Calculated properties

crystal & symmetry & system & functional & remark & result & experimental value \\
\hline
ScRb$_{3}$As$_{2}$ (100) & Ibam, orthorhombic & - & r2SCAN+rVV10 & - & surface energy σ 0.24 J/m² & - \\
H on Si(111) at +2% strain & - & - & DFT-HSE06 & - & electron affinity 3.94 eV & - \\
LuRb$_{3}$I$_{6}$ & P2$_{1}$/c, monoclinic & - & r2SCAN+rVV10 & - & volume 45.2 Å³/atom & - \\
NdNiSi & I41md & - & DFT-r2SCAN & - & volume 19.4 Å³/atom & - \\
Ba2ZnGe2OSe2S4 & P-421m & - & DFT-r2SCAN & - & density 4.19 g/cm^3; energy above the convex hull of competing phases 15 meV atom⁻¹; E$_{coh}$ 4.17 eV per atom & - \\
GaAs doped with magnesium (10^18.9 cm⁻³) and tellurium (10^18.8 cm⁻³) and annealed at 475 °C following growth at 1000 °C in 10^−1 bar of hydrogen with anion share 0.65 & - & - & VASP (PBEsol) & in holes, at the solubility limit & log₁₀(doping limit/cm⁻³) 20.00 & - \\
SnLuNaO$_{4}$ & Pnma, orthorhombic & - & r2SCAN+rVV10 & - & total magnetic moment per atom 0.00 μB/atom & - \\
Co15Ni8B6 & Fm-3m & (111) surface & RPBE & - & energy of nitrogen adsorption with the revised Perdew–Burke–Ernzerhof (RPBE) functional -0.63 eV; energy of oxygen adsorption with the revised Perdew–Burke–Ernzerhof (RPBE) functional -0.11 eV; nitrogen adsorption energy minus oxygen adsorption energy calculated with the RPBE functional -0.52 eV & - \\
ThNF & R-3m & - & an optimally tuned hybrid with spin-orbit coupling & - & computed E$_{gap}$ 3.56 eV & band gap = 3.0 eV (approximate experimental value) \\
ZnTe (dopant: As, doping density: 10^16.7/cm³, growth: 600 °C at anion share 0.2) & - & - & VASP (PBEsol with hybrid band edges) & - & log10 of the p-type carrier density in 1/cm³ 16.67; common logarithm of the compensating charge per cubic centimetre 12.85; base-10 logarithm of the equilibrium solubility in cm⁻³ 18.60; supersaturation of the dopant -0.646 eV & - \\
ZnEuAsF & P4/nmm, tetragonal & - & a learned potential, on slabs that it relaxed and DFT didn't & - & weighted surface energy ⟨γ⟩ from the Wulff construction (slabs optimised with an ML potential, not with DFT) 0.67 J/m²; area fraction of the dominant facet family in the Wulff shape (MLIP-relaxed slabs, no DFT relaxation) 94 %; equilibrium morphology flatness from MLFF-optimised slabs without DFT re-optimisation 1.25; elongation of the equilibrium crystal shape from slabs relaxed with a machine-learned potential rather than DFT 1; Wulff shape sphericity (MLIP-relaxed slabs, no DFT relaxation) 0.86 & - \\
Li$_{2}$TeO$_{4}$ & C2/c, monoclinic & - & DFT-r2SCAN & - & total magnetic moment per atom 0.00 μB/atom & - \\
Cu/Ru(0001) surface (T = 80 °C, p = 100 Pa) & - & - & our DFT code (PBE) & - & minimum exchange energy with the second layer 1.30 eV; O + H reaction barrier 1.08 eV; log₁₀(t$_{clean}$/s) 1.90 & - \\
Be$_{3}$Ir$_{2}$Rh$_{2}$ & I4/mmm, tetragonal & - & DFT-r2SCAN & - & E$_{f}$ -0.52 eV per atom & - \\
AuPt$_{2}$Ti & P4/nmm, tetragonal & - & DFT-r2SCAN & - & total magnetic moment per atom 0.00 μB/atom & - \\
4H-SiC, doped with 10^20.7 cm⁻³ Al, grown at 2200 °C with anion share 0.9 & - & - & VASP (PBEsol) & - & log10 of the p-type carrier density in 1/cm³ 20.70; acceptor ionization energy E$_{A}$ 0.160 eV; supersaturation of the dopant 0.00860 eV & - \\